Computed values

At the HSE06 level, Al2N5Sc2Y (R3m) shows a calculated min. direct gap of 2.182 eV.

At the HSE06 level, wolframite-type O4WZn (+1% equibiaxial strain in (010)) shows a calculated min. direct gap of 4.505 eV, a total energy per atom referenced to zero strain of 1.782 meV per atom and a mean in-plane stress (negative in compression) of 2.648 GPa.

At the HSE06 level, HfSeTe (P3m1) shows a calculated min. direct gap of 1.318 eV.

According to AM05, BaO3Sn (R-3) has a calculated min. direct gap of 2.869 eV. As measured, BaO3Sn (cubic perovskite, Pm-3m) has a smallest direct gap of 3.57 eV (single crystal, 300 K, STEM-EELS).